Computed values

Compound  Space group  System  Theory  Remark  Result  measured
SrZnO2  P3121  neutral Sr vacancy, 36-atom cell, from the pure elements  r2SCAN  -  ΔE$_{f}$ 8.1 eV  -
In4GaP4As  I-4m2  (100) surface, 8.2 Å film  HISS+SOC  -  calculated direct gap E$_{g}$,dir 2.112 eV  -
Ag$_{6}$Cu  #148  -  PET-OMAD-S (machine-learned potential)  -  lowest zone-center optical phonon frequency (negative if imaginary) 94.04 cm-1  -
Sr$_{2}$SeBr$_{2}$  #166  freestanding sheet, 1 ML  HSE06+D3  -  calculated band gap 4.5 eV  -
ZrTiAg  -  (100) film, about 9 Å thick, with Li for the outermost Ag  PBEsol  -  E$_{vac}$ − E$_{F}$ 3.2 eV  -
Ca$_{6}$SnSiO$_{2}$  #225  -  PBEsol  -  polycrystalline shear modulus in the Voigt-Reuss-Hill approximation 51.97 GPa; Young's modulus (Voigt–Reuss–Hill average) 122.1 GPa; maximum phonon frequency at Γ (simulation cell) 371.3 cm-1; Ca$_{3}$SiO–Ca$_{3}$SnO mixing energy (Imma endmembers as reference) 6.175 meV per atom; isotropic Poisson ratio (VRH) 0.175; polycrystalline longitudinal elastic wave velocity v$_{l}$ 6.318 km/s  -
SrPd$_{4}$Si$_{2}$  #136  (001) surface plane, film 7.5 angstroms in thickness  r²SCAN+SOC  -  calculated band gap 0.0 eV  -
wurtzite magnesium sulfide  -  (11-20) surface plane, film 10.1 angstroms in thickness  HSE06  -  IP 7.1 eV  -
Ba2NCl  R-3m  O substituting for Cl, 25% O  B3PW91  doubtful  calculated max. energy gap near E$_{F}$ 1.624 eV  -
HfZrTi$_{2}$Se$_{8}$  -  substitutional arsenic impurity at the selenium site (AsSe) (next to 2 Ti and 1 Zr) in a sheet, substituted fraction x = 1/32  r2SCAN  -  E$_{vac}$ − E$_{F}$ 5.9 eV  -
HfPd$_{2}$In  -  (110)-oriented film, ~10 Å thick, outermost In replaced by Al  mTASK  -  density of states N(E) averaged over approximately E$_{F}$ ± 0.2 eV 0.462 states/eV per atom  -
LaY2Lu3O9  Cm  neutral La interstitial, 30-atom cell, from the pure elements  r2SCAN  -  ΔE$_{f}$ 6.7 eV  -
LaSb$_{5}$O$_{12}$  #166  -  PBEsol  -  a-axis lattice constant 7.307 angstrom; unit cell dimension c 16.48 angstrom  a = 7.271, c = 16.467 Å (293 K, diffraction)
Y$_{5}$Se$_{5}$S$_{2}$  #12  -  LDA  -  density of states N(E) averaged over approximately E$_{F}$ ± 0.4 eV 0.207 states/eV per atom  -
CaPt2AlGe  P4/nmm  neutral Ca-on-Al antisite, 30-atom cell  r²SCAN+SOC  -  density of states N(E) averaged over approximately E$_{F}$ ± 0.4 eV 0.482 states/eV per atom  -
Ge$_{4}$SSe$_{3}$  #11  freestanding sheet, 2L  GW (G0W0@r²SCAN)  -  calculated band gap 2.0 eV  GeS0.25Se0.75 (alloy, Pnma): band gap = 1.27 eV (nanostructure, diffuse reflectance)
Mg$_{6}$Pd$_{2}$Zn  #164  -  TM  doubtful: it includes the strain energy of another functional's geometry  ΔE$_{f}$ -0.3 eV atom⁻¹  -
ErSeO3Cl  Pnma  -  PBEsol  doubtful  calculated band gap 0.6 eV  -
MnFe3Ni3  R3m  -  r²SCAN+rVV10  doubtful: it includes the strain energy of another functional's geometry  ΔE$_{f}$ 0.1 eV atom⁻¹  -
LuAgSn  #186  -  r²SCAN+SOC  -  density of states N(E) averaged over approximately E$_{F}$ ± 0.2 eV 0.138 states/eV per atom  -
Rb$_{3}$AuSn$_{4}$  #59  (100) surface plane, film 10.6 angstroms in thickness  MGGAC  -  IP 3.1 eV  -
titanium disulfide  -  freestanding sheet  LDA  -  IP 6.0 eV  -
Zr$_{2}$PtS$_{6}$  #164  neutral zirconium antisite on the platinum site (ZrPt), periodic cell with 36 atoms  HSE06+D3(BJ)  -  calculated max. energy gap near E$_{F}$ 1.208 eV; calculated highest occupied to lowest unoccupied eigenvalue gap 1.208 eV  -
YCoF5  C2/c  -  SOGGA11  -  maximum local spin moment 2.719 μ_B  -
CoCu$_{2}$  #10  (001) surface plane, film 6.2 angstroms in thickness  SevenNet-0 (machine-learned potential)  -  γ$_{surf}$ 1.6 J/m²  -
MgRu$_{2}$Al$_{3}$  #123  (101) surface plane, film 11.7 angstroms in thickness  PBEsol  -  density of states N(E) averaged over approximately E$_{F}$ ± 0.2 eV 0.499 states/eV per atom  -
chalcopyrite silver aluminium sulfide  -  neutral silver vacancy (VAg), 40-atom simulation cell, with respect to the elemental phases  r2SCAN  -  ΔE$_{f}$ 1.4 eV  -
Ni$_{3}$CuAl$_{6}$  #156  substitutional gold impurity at the copper site (AuCu), substituted fraction x = 1/4  MGGAC  -  density of states N(E) averaged over approximately E$_{F}$ ± 0.4 eV 0.215 states/eV per atom  -
Ta$_{3}$Mo$_{2}$  #139  substitutional lead impurity at the molybdenum site (PbMo), substituted fraction x = 1/10  r2SCAN  -  substitution energy 1.5 eV  -
Co$_{5}$GaAl$_{4}$  #123  (110) surface plane, film 4.0 angstroms in thickness  r2SCAN  -  γ$_{surf}$ 2.1 J/m²  -
MgYAg$_{6}$  #12  substitutional tantalum impurity at the yttrium site (TaY), substituted fraction x = 1/4  r²SCAN+SOC  doubtful: it includes the strain energy of another functional's geometry  substitution energy 2.6 eV  -
W$_{2}$TiSiC$_{4}$  #156  (11-20) surface plane, film 8.0 angstroms in thickness  r2SCAN  -  E$_{vac}$ − E$_{CBM}$ 4.4 eV  -